Calculated properties

With DFT-PBEsol, we obtain for Cr₂Au₃Cu (space group #123) (on the lattice of Cr2Co3Cu) a DOS within ~0.2 eV of E_F of 0.855 states/eV per atom and a largest single-site spin moment (m_max) of 0.000 μ_B.

Calculations on ordered Hf₀.₂₅Zr₀.₇₅TiGe (space group #38) with BEEF-vdW yield a DOS within ~0.4 eV of E_F of 0.957 states/eV per atom.

Calculations on Y4CuAuZn2 (space group Pmm2) with hybrid DFT (HSE06) yield a DOS within ~0.2 eV of E_F of 0.488 states/eV per atom.

With WC, we obtain for TiAu₂In (space group #123) a DOS within ~0.2 eV of E_F of 0.573 states/eV per atom, a ⟨v_F⟩ of 5.455 10⁵ m/s, a spin polarization near E_F of 9.36 % and a largest single-site spin moment (m_max) of 0.516 μ_B.

With DFT-PBEsol, we obtain for Hf3Nb3Pt2 (space group Pmm2) (-4.5% uniaxial strain along [010], other dimensions held) a DOS within ~0.2 eV of E_F of 0.623 states/eV per atom, an energy difference ΔE with respect to the unstrained lattice of 44.02 meV atom⁻¹ and a σ (uniaxial, tension positive) of -18.71 GPa.

Calculations on Ta₂WVS₈ (space group #44) with rev-vdW-DF2 yield a theoretical E_gap of 0.00 eV.

With PET-MAD-S 1.6 (machine-learned potential), we obtain for CaIrIn₂ (space group #63) a G_H of 29.60 GPa, a Young's modulus (Voigt–Reuss–Hill average) of 77.97 GPa, a Hill-averaged Poisson ratio of 0.317, a longitudinal sound velocity v_l (polycrystalline) of 3.591 km s⁻¹, a transverse elastic wave velocity in the polycrystal of 1.858 km s⁻¹ and a Debye temperature from elastic wave velocities of 219.8 K.

With PET-OMat-S (machine-learned potential), we obtain for Au₃Ge (space group #59) a B_0 of 110 GPa.

Calculations on Sr₂PtAuGa₁₂ (space group #139) (+2% biaxial strain in the (100) plane) with DFT (r2SCAN) yield a DOS within ~0.4 eV of E_F of 0.273 states/eV per atom, an energy difference ΔE with respect to the unstrained lattice of 5.588 meV atom⁻¹ and an average in-plane normal stress (+ tensile, − compressive) of 2.240 GPa.

Calculations on CdZn3Se4 (space group P-4m2) with DFT-PBEsol yield a ΔE_f of -0.63 eV/atom.

Calculations on ordered In₀.₅Al₀.₂₅Ga₀.₂₅Se (space group #1) with DFT (r2SCAN) yield a theoretical direct gap E_g,dir of 1.052 eV.

With DFT (r2SCAN), we obtain for MoCoNi2 (space group P4/mmm) a DOS within ~0.2 eV of E_F of 1.368 states/eV per atom and a ⟨v_F⟩ of 2.199 10⁵ m/s.

Calculations on GdRhGa (space group C2/m) with PET-OMat-S (machine-learned potential) yield an average volume per atom of 20.8 Å^3/atom.

Calculations on Sc₃BiN (space group #221) with PET-OMat-S (machine-learned potential) yield a B_0 of 92 GPa.

Calculations on CdClI (space group #11) (+3.6% uniaxial strain along [001]) with rev-vdW-DF2 yield an average volume per atom of 31.9 Å^3/atom.

Calculations on WAg (space group #221) (at 9 GPa) with DFT (r2SCAN) (remark: without LO-TO splitting) yield a highest Γ-point phonon frequency of 173 cm-1.

With HSEsol, we obtain for KNaPH (space group #156) (+1.5% uniaxial strain along [11-20]) a theoretical direct gap E_g,dir of 2.026 eV and a hole eff. mass (directional harmonic avg.) of 0.962 m_e.

With DFT-PBEsol, we obtain for LiMgPtSb (space group #216) an average volume per atom of 16.8 Å^3/atom.

With r2SCAN+rVV10, we obtain for Sn₂ZrSSe₅ (space group #156) a density of 5.435 g cm⁻³, an average distance from each atom to its closest neighbor of 2.676 angstrom, a length of lattice vector a of 3.793 angstrom, a lattice constant c of 18.53 angstrom and an average distance from the Zr site to its 6 nearest neighbors of 2.643 angstrom.

With mBEEF, we obtain for NaAlGeSe4 (space group I-4) (remark: doubtful: it relaxed to a cell whose proportions differ from the given one's by over 8%) a ΔE_f of -0.81 eV/atom.

Calculations on ordered Sn₀.₆Ge₀.₄ (space group #8) with hybrid DFT (HSE06) yield a theoretical E_gap of 0.00 eV.

With hybrid DFT (HSE06), we obtain for NaScAg2Cl6 (space group R3) (at 6 GPa) a theoretical direct gap E_g,dir of 4.633 eV.

Calculations on TiCoGe (space group P-62m) with DFT-PBEsol yield a net magnetic moment μ of 0.05 μB per atom.

Calculations on anatase-type tin(IV) oxide (space group #141) with hybrid DFT (HSE06) yield an average volume per atom of 13.6 Å^3/atom. In experiments on SnO2 (P42/mnm), the volume is 11.92 Å³/atom (diffraction).